Calculated properties

Compound & Symmetry & Method & ΔH_f [eV/atom] & observed \\
\hline
Ga₂S₃ & I4₁md, #109 & r2SCAN+rVV10 & -0.79 & Ga2S3 (Cc): formation enthalpy = -516 kJ/mol (298 K, thermochemical tables) \\
BaSr₂S₃ & P3̄m1, #164 & r2SCAN+rVV10 & -2.46 & - \\
Dy2O2(CN2) & P-3m1 & r²SCAN & -2.43 & - \\
LaNb3O9 & C2 & r²SCAN & -3.12 & - \\
Pb₃TiO₅ & P2₁, #4 & r²SCAN & -1.94 & - \\
PtSe₂ & R3̄m, #166 & r2SCAN+rVV10 & -0.43 & - \\
NaNd₂OsO₆ & P2₁/c, #14 & r²SCAN & -2.60 & - \\
AgSbTeO₆ & P3̄1c, #163 & r²SCAN & -1.08 & - \\
alpha-Ca₃Al₂N₄ & - & r²SCAN & -1.34 & - \\
Bi₂InS₄Cl & C2/m, #12 & r2SCAN+rVV10 & -0.72 & - \\
W₃Mn₂₀C₆ & R3̄m, #166 & r²SCAN & 0.09 & - \\
Y₃IrO₇ & P2₁/m, #11 & r²SCAN & -2.93 & - \\